When B2 Hf1 In1 Ti2 [R3m, No. 160] is calculated with phonons alone in PBEsol, at 300 K, the mean free path of electrons at 300 K is 4.9 nm.
We ran r²SCAN on Be1 Os2 Pt1 [P4mm, No. 99] and found that its volume is 12.7 Å³ per atom.
We ran r2SCAN+U on Co1 F6 Li2 Na1 [R3, No. 146] and found that its density is 3.27 g/cm³ and its energy above competing phases is 22 meV/atom.
When Cu1 Hg4 Se5 [I-4m2, No. 119] is calculated with r2SCAN+rVV10, the density is 7.79 g/cm³, the energy above competing phases is 43 meV/atom, the cohesive energy is 2.25 eV/atom and the states at Fermi level is 0.36 per eV per atom.
When Ge2 Li1 S1 [P-3m1, No. 164] is calculated with r²SCAN, the electronic permittivity by r2SCAN is 11.94.
When kesterite Cu$_{2}$ZnSnSe$_{4}$ is calculated with r²SCAN, the peak power factor with electrons at 600 K for 10 fs along the best axis is 16.0 μW/(cm K²), the peak power factor with holes at 600 K for 10 fs along the best axis is 41.9 μW/(cm K²), the conductivity mass with 10²⁰ electrons per cm³ at 600 K is 0.31 mₑ, the conductivity mass with 10²⁰ holes per cm³ at 600 K is 0.87 mₑ and the two-signed Seebeck coefficient at 600 K is -23 μV/K.
We ran r2SCAN, for one domain at 0 K on Co1 H6 Mg1 Na1 [F-43m, No. 216] and found that its size of the longitudinal piezoelectric coefficient d along c is 0.0 pC/N.
Experiment gives BaCdS2 (Pnma) a volume of 26.38 Å³/atom (diffraction). When BaCdS2 [Pnma] is calculated with r²SCAN, the volume is 27.3 Å³ per atom.
We ran HSE06 on Tl2HgGeS4 [I-42m] and found that its computed least direct gap is 1.55 eV.
We ran r2SCAN+rVV10 on Br4 Cu1 I1 Mg2 [P2$_{1}$/m, No. 11] and found that its energy of formation is -1.30 eV per atom.
When Cs1 Cu3 O2 [P-3m1, No. 164] (temperature: 300, bands: hse06, carriers: holes, doping: 19) is calculated with AMSET (r2SCAN's bands fitted to HSE06's, with spin-orbit coupling), the Seebeck coefficient with 10¹⁹ holes per cm³ at 300 K by AMSET is 365 μV/K, the peak power factor with holes at 300 K by AMSET is 13.2 μW/(cm K²) and the peak figure of merit with holes at 300 K for an assumed lattice is 0.21.
We ran r²SCAN on Ge1 Hf1 Pt1 [Pnma, No. 62] and found that its width of the hyperbolic range of photon energy is 0.00 eV, its chroma C* is 4, its lightness L* is 77, its redness a* is 1, its yellowness b* is 4 and its share of sunlight that a flat surface absorbs is 48 %.
We ran r2SCAN+rVV10 on Au3 Ga8 Sr2 [I4/mmm, No. 139] and found that its computed band gap is 0.00 eV.
We ran GGA-PBE on Ga1 Ge1 Li2 [Fm-3m, No. 225] and found that its density is 4.18 g/cm³, its energy above competing phases is 58 meV/atom, its cohesive energy is 2.65 eV/atom and its states at Fermi level is 0.25 per eV per atom.
We ran r2SCAN+rVV10 on Au4 Ca1 Cd2 [I4/mmm, No. 139] and found that its spin polarisation of the current, negative for the minority spin is 0.0 %, its root-mean-square Fermi velocity is 8.66 10⁵ m/s, its lowest plasma frequency of any direction is 5.07 eV, its resistivity times mean free path is 16.7 10⁻¹⁶ Ω m², its resistivity times mean free path, along the best axis is 15.8 10⁻¹⁶ Ω m² and its resistivity times mean free path, along the worst axis is 19.0 10⁻¹⁶ Ω m².
We ran r2SCAN+rVV10 on RhSeCl [P63mc] and found that its volume is 20.8 Å³ per atom.
When Ge2 K2 O3 [R-3m, No. 166] is calculated with HSE06, the net moment is 0.00 μB per atom.
We ran isotropic Eliashberg theory in PBEsol on B2 TiBe and found that its superconducting temperature by isotropic Eliashberg theory is 0.0 K.
When Ba1 F6 Pb2 [Immm, No. 71] (temperature: 300) is calculated with self-consistent phonons (a learned potential corrected by r2SCAN, on DFT's structure as the potential relaxed it when warm), the temperature from which it is stable by SCPH in a potential corrected to r2SCAN is 0.0 K.
When B4 Lu3 Y1 [R-3m, No. 166] is calculated with r²SCAN (remark: the magnetic order is undecided), the net moment is 0.03 μB per atom.
We ran r2SCAN, from the optical spectrum on Cd1 Hg2 [P6/mmm, No. 191] (wavelength: 633, thickness: 10) and found that its plasma energy of the free electrons is 6.61 eV.
We ran r2SCAN+rVV10 on LiGaSnSe4 [I-4] and found that its volume is 25.9 Å³ per atom.
We ran r²SCAN on KCuAu2S2 [P21/m] and found that its computed band gap is 1.37 eV.
When β-Mg$_{3}$As$_{2}$ is calculated with r²SCAN, the computed Kane energy of the transition across the least direct gap is 4.76 eV.
We ran r2SCAN+rVV10 on Nb1 O6 V1 Zn1 [Cm, No. 8] and found that its volume is 11.4 Å³ per atom.
We ran GGA-PBEsol on Ca1 Mg1 Zn1 [Pnma, No. 62] and found that its energy of formation is -0.19 eV per atom.
When La2TcH6 [Fm-3m] is calculated with r²SCAN, the energy of formation is -0.61 eV per atom.
When Ca1 Cu1 P2 Zn1 [P2/m, No. 10] is calculated with r2SCAN+rVV10, the volume is 17.9 Å³ per atom.
When CsCu2Si [R-3m] is calculated with phonons alone in r2SCAN, at 300 K, the mean free path of electrons at 300 K in r2SCAN is 6.3 nm.
We ran r2SCAN+rVV10 on I2 La1 Li1 [P6$_{3}$/mmc, No. 194] and found that its volume is 29.9 Å³ per atom.
When Ga2 P1 Sb1 [I-42d, No. 122] (temperature: 300) is calculated with PET-MAD, anharmonic (SCPH), static frequency at 300 K, on a structure that the potential relaxed and DFT didn't, the static frequency of the lowest optical mode at Γ at 300 K by SCPH in a learned potential is 74 cm⁻¹.
In experiments on SrMoO4 (I41/a), the formation enthalpy is -370 kcal/mol (298 K). When scheelite-type SrMoO4 [I41/a] is calculated with rev-vdW-DF2, the energy of formation is -2.72 eV per atom.